DFT results

compound & space group & system & experimental value & functional & cell volume per atom [Å³/atom] \\
\hline
tetragonal AuCu4 & I4/mmm, No. 139 & - & - & PET-MAD-S 1.6 (machine-learned potential) & 12.8 \\
cubic elemental magnesium & Im-3m, No. 229 & - & Mg (P63/mmc): volume = 23.79 Å³/atom (diffraction) & PBEsol & 22.4 \\
orthorhombic GaAlPAs & Pmm2, No. 25 & -2% biaxial strain in the (001) plane & - & PET-MAD-S 1.6 (machine-learned potential) & 21.1 \\
tetragonal MgZr2Mo & P4/mmm, No. 123 & - & - & r2SCAN+rVV10 & 20.4 \\
In2Al2P3Sb & R3m & -2% biaxial strain in the (11-20) plane & - & PBEsol & 24.2 \\
S & R-3m & - & S (Fddd): volume = 25.32 Å³/atom (diffraction) & rev-vdW-DF2 & 21.2 \\
orthorhombic niobium(IV) oxide & Pbca, No. 61 & - & NbO2 (I41/a): volume = 11.71 Å³/atom (diffraction) & PBEsol & 10.6 \\
tetragonal Al2Ge2O7 & P43212, No. 96 & - & Al2Ge2O7 (C2/c): volume = 11.39 Å³/atom (diffraction) & r²SCAN & 10.6 \\